CuCa3Si3 (C2/m, No. 12) was studied in r2SCAN meta-GGA, where its shear modulus equals 44.0 GPa, its Young's modulus equals 105 GPa, its Poisson ratio equals 0.19, its density equals 2.98 g/cm³, its hydrostatic bulk modulus equals 54.9 GPa and its universal anisotropy index equals 0.34.
In5RuSc (P4/mmm, No. 123) was studied in r2SCAN meta-GGA, where its shear modulus equals 37.5 GPa, its Young's modulus equals 97.7 GPa, its Poisson ratio equals 0.30, its density equals 7.82 g/cm³, its hydrostatic bulk modulus equals 82.8 GPa and its universal anisotropy index equals 0.27.
Ga2ZnCa8 (C2/m, No. 12) was studied in r2SCAN meta-GGA, where its shear modulus equals 17.7 GPa, its Young's modulus equals 43.3 GPa, its Poisson ratio equals 0.22, its density equals 2.55 g/cm³, its hydrostatic bulk modulus equals 25.6 GPa and its universal anisotropy index equals 0.84.
Within r2SCAN meta-GGA, Tb2O3 (Ia-3) is found to have a shear modulus of 65.0 GPa, a Young's modulus of 171 GPa, a Poisson ratio of 0.31, a density of 7.99 g/cm³, a hydrostatic bulk modulus of 153 GPa and a universal anisotropy index of 0.12. Experimentally, it has a density of 7.74 g/cm³ (cubic, theoretical density) and a bulk modulus of 148 GPa (C-type cubic bixbyite, powder, 300 K, high-pressure XRD).
Within r2SCAN meta-GGA, Fe3Cu (Cmmm) is found to have a shear modulus of 68.0 GPa, a Young's modulus of 180 GPa, a Poisson ratio of 0.32, a density of 8.18 g/cm³, a hydrostatic bulk modulus of 171 GPa and a universal anisotropy index of 2.9.
(VO)2P2O7 (Pbcn) was studied in r2SCAN+U, where its shear modulus equals 65.6 GPa, its Young's modulus equals 151 GPa, its Poisson ratio equals 0.15, its density equals 3.43 g/cm³, its hydrostatic bulk modulus equals 63.0 GPa and its universal anisotropy index equals 1.2.
Within r2SCAN meta-GGA, Au2AgCu (P4/mmm, No. 123) is found to have a shear modulus of 28.1 GPa, a Young's modulus of 79.1 GPa, a Poisson ratio of 0.41, a density of 14.7 g/cm³, a hydrostatic bulk modulus of 140 GPa and a universal anisotropy index of 1.9.
Within r2SCAN meta-GGA, Co4La3Ge4 (I-43m, No. 217) is found to have a shear modulus of 54.4 GPa, a Young's modulus of 137 GPa, a Poisson ratio of 0.26, a density of 7.60 g/cm³, a hydrostatic bulk modulus of 96.1 GPa and a universal anisotropy index of 0.10.